According to LDA, a Fe2La3B2N3(100) slab (I4/mmm) (7.3 Å slab) (remark: doubtful: it includes the strain energy of another functional's geometry) has a surface energy γ of 1.7 J/m². According to PBEsol, InV8 (C2/m) has an average DOS within approximately ±0.4 eV of the Fermi level of 1.251 states/eV per atom. According to PET-OMat-S (machine-learned potential), Cu3Au (Pmmm) has a cell volume per atom of 13 Å^3/atom. In the lab, Cu3Au (Pm-3m) shows a volume of 13.08 Å³/atom (diffraction). According to PBEsol, Ge11Si (Pm) has a theoretical HOMO-LUMO energy gap ΔEHL of 0.110 eV. At the HSEsol level, an InZr3(10-10) slab (P63/mmc) (10.8 Å slab) shows a theoretical VBM–CBM gap of 0.0 eV. At the HISS level, the v_F^{0} defect in VMnP2O8F2 (P-1) (supercell of 28 atoms) shows a theoretical HOMO-LUMO energy gap ΔEHL of 2.197 eV, a total spin magnetic moment of the cell of 9 Bohr magnetons and a largest atomic spin magnetic moment of 3.510 Bohr magnetons. At the r²SCAN level, the H_i^{0} defect in Zn3La5 (P4/mmm) (supercell of 32 atoms) shows an average DOS within approximately ±0.4 eV of the Fermi level of 0.983 states/eV per atom. According to r²SCAN, the Fe_Co defect in C15 Co2Ti (sublattice concentration 1/16) (remark: doubtful) has a total spin magnetic moment of the cell of 15.08 Bohr magnetons. According to WC, a TlNaO2(101) slab (I41/amd) (8.5 Å slab) has an electron affinity (EA) of 3.4 eV. According to HSE06, PtAu (P63/mmc) has an average DOS within approximately ±0.4 eV of the Fermi level of 0.406 states/eV per atom. At the r²SCAN level, an AlCo2Si(110) slab (Fm-3m) (5.9 Å slab) shows a theoretical VBM–CBM gap of 0.0 eV. According to MACE-MPA-0 (machine-learned potential), an AuMgP(11-20) slab (P3m1) (10.3 Å slab) has a surface energy γ of 0.6 J/m². At the HSE06 level, the In_Sb^{0} defect in In2B2As3Sb (Cm) (supercell of 48 atoms) shows an average DOS within approximately ±0.4 eV of the Fermi level of 0.094 states/eV per atom. At the PBEsol level, SnRa2 (Fm-3m) shows a lowest zone-centre optic mode frequency (negative when imaginary) of 59.10 cm⁻¹. At the r²SCAN level, a two-dimensional crystal of ThOHCl (R-3m) (2-layer stack) (remark: doubtful) shows a conduction-band effective mass of 3.27 m_e. At the r²SCAN level, Mg2Ba2AsPH2 (P31m) shows a cell volume per atom of 22 Å^3/atom. At the SCAN+rVV10 level, the Na_Sr defect in AlRuSr2O6 (Fm-3m) (sublattice concentration 1/8) (remark: not the ground state) shows a total spin magnetic moment of the cell of 11 Bohr magnetons and a largest atomic spin magnetic moment of 1.783 Bohr magnetons. According to BEEF-vdW, an ordered CuS0.5Te0.5(110) slab (I-42d) (5.8 Å slab) has an average DOS within approximately ±0.2 eV of the Fermi level of 0.765 states/eV per atom. At the AM05 level, the Ga_W defect in WSrO4 (C2/c) (sublattice concentration 1/4) shows a total spin magnetic moment of the cell of 3 Bohr magnetons and a largest atomic spin magnetic moment of 0.713 Bohr magnetons. According to HSEsol, the (001) surface of ZnAs2 (P43212) (14.5 Å film) (remark: doubtful: it includes the strain energy of another functional's geometry) has a surface energy γ of 0.4 J/m². According to r²SCAN+SOC, the C_N^{0} defect in Hf2TiC2N (P3m1) (24-atom supercell, referenced to the pure elements) has a formation energy E_f of 1.8 eV. According to rev-vdW-DF2, the Ag_Mo defect in MoP2 (Cmc21) (sublattice concentration 1/12) (remark: doubtful: it includes the strain energy of another functional's geometry) has a substitutional energy of 4.0 eV. At the AM05 level, the Ca_Sn^{0} defect in SnAuLaCa (F-43m) (supercell of 32 atoms) shows a theoretical HOMO-LUMO energy gap ΔEHL of 0.000 eV. At the PBEsol level, the Sn_As defect (next to 1 Al, 1 Ga and 2 In) in AlGaInAs3 (C2) (sublattice concentration 1/18) shows a theoretical HOMO-LUMO energy gap ΔEHL of 0.000 eV.